Calculated properties

DFT-HSE06 predicts that Pb5STe2Se2 (Imm2) has a density of 7.944 g/cm³, a mean distance to the nearest neighbour of 3.051 Å, a lattice constant a of 4.421 Å, a lattice constant b of 6.298 Å, a lattice constant c of 22.24 Å and a mean distance from Se to its 6 nearest neighbours of 3.134 Å. DFT-HSE06 predicts that Ge₂Bi₂S₂Te₃ (R3m) (remark: doubtful: it includes the strain energy of another functional's geometry) has a formation energy of -0.12 eV/atom. OFR2 gives MgZnSe2 (I-42d) a calculated smallest direct gap of 2.124 eV. DFT-PBEsol gives a Cd₂OS(110) slab (Cmc2₁) (3.5 Å film) a surface energy of 0.36 J/m2. DFT-HSE06 gives Mg on the Ag site in a sheet of AgAuCl₄ (1 in 6) a calculated widest gap near the Fermi level of 1.843 eV and a calculated gap between filled and empty levels of 0.000 eV. DFT-r2SCAN gives the (11-20) surface of CdSn2As2 (R-3m) (4.0 Å film) a density of states within about 0.2 eV of the Fermi level of 0.419 states/eV per atom. DFT-PBEsol gives YCuIn (P-62m) a volume of 20.3 Å³/atom. HISS predicts that zircon-type LuVO₄ (I4₁/amd) has a calculated widest gap near the Fermi level of 5.388 eV and a calculated gap between filled and empty levels of 5.388 eV. As measured, LuVO4 (I41/amd) has a band gap of 3.87 eV (luminescence excitation spectra). r2SCAN+D3(BJ) gives a two-dimensional structure of SiP (R3̄m) (1 layer) an ionization potential of 6.11 eV. PET-OMat-S+D3(BJ) (machine-learned potential) gives Sb substituting for As in chalcopyrite CdGeAs2 (I-42d) (1 in 16) a substitution energy of 0.36 eV. vdW-DF3-opt1 gives a MnP-type RhSb(001) slab (15.8 Å film) a work function of 4.75 eV. vdW-DF2 predicts that the (100) surface of Np2Ni2In (P4/mbm) (3.5 Å film) (remark: not the ground state; doubtful: it includes the strain energy of another functional's geometry) has a surface energy of 0.83 J/m2.